{"compound": "CuScO2", "space_group": "P63/mmc", "system": "on the lattice of CuGaO2", "method": "HSE", "theoretical smallest direct gap [eV]": 3.474, "measured": "unstrained CuScO2 (3-layer polytype, R-3m): optical gap 3.88 eV (powder, UV-vis absorption spectra)"}
{"compound": "Ga3AlO6", "space_group": "Cm", "system": "(001) biaxial strain, ε = +2%", "method": "DFT-LDA", "theoretical smallest direct gap [eV]": 2.023, "measured": "Al0.5Ga1.5O3 (alloy, monoclinic beta, C2/m): band gap 5.15 eV (film, XPS energy loss onset)"}
{"compound": "γ-InSe", "method": "LDA (VWN)", "remark": "doubtful: the gap is so narrow that the bands may be crossed or inverted", "theoretical smallest direct gap [eV]": 0.102, "measured": "smallest direct gap 1.35 eV (rhombohedral)"}
{"compound": "Y2Se3", "space_group": "Pnma", "method": "DFT-LDA", "theoretical smallest direct gap [eV]": 0.253}